Crystal & Symmetry & Case & expt. & Theory & Remark & Cell volume per atom [Å³/atom] \\
\hline
tetragonal ordered In$_{0.6}$Al$_{0.4}$P & I$\bar{4}$m2, tetragonal & - & - & r²SCAN+D3(BJ)-ATM & - & 23.3 \\
rhombohedral Cr$_{3}$N$_{2}$ & R$\bar{3}$m, rhombohedral & - & - & HSE06 & doubtful & 10.6 \\
orthorhombic ordered Mg$_{0.5}$Zn$_{0.5}$O & Cmmm, orthorhombic & (001)-plane biaxial strain: +0.75% & - & PBEsol & - & 12.5 \\
tetragonal Al$_{3}$Pt$_{2}$Nb & P4/mmm, tetragonal & - & - & r2SCAN & - & 15.1 \\
orthorhombic LaBr$_{2}$I & Cmcm, orthorhombic & - & - & LDA & doubtful: it relaxed to a cell whose proportions differ from the given one's by over 8% & 29.7 \\
monoclinic ordered Sn$_{0.1}$Si$_{0.3}$Ge$_{0.6}$ & Cm, monoclinic & - & - & HSE12 & - & 22.9 \\
tetragonal HgZn$_{2}$YMg & I$\bar{4}$m2, tetragonal & - & - & PBEsol & - & 19.9 \\
tetragonal CoKO$_{2}$ & P4/nmm, tetragonal & (001)-plane biaxial strain: +1% & unstrained CoKO2 (P4/nmm): volume 14.36 Å³/atom (diffraction) & PBEsol & not the ground state & 14.3 \\
CsKGaCl5 & Imm2 & - & - & BLYP & - & 38.7 \\
27R-SiC & R3m, rhombohedral & -3% [1$\bar{1}$00] uniaxial strain & unstrained SiC (27-layer polytype, R3m): volume 10.34 Å³/atom (diffraction) & non-SCC DFTB (tight binding) & - & 10.3 \\
Hg3Zn3Se4Te2 & Cm & at 2 GPa & - & Stillinger-Weber (force field) & - & 26.4 \\
rhombohedral ZnMg$_{5}$S$_{3}$Se$_{3}$ & R3, rhombohedral & - & - & MACE-MPA-0 (machine-learned potential) & - & 24.6 \\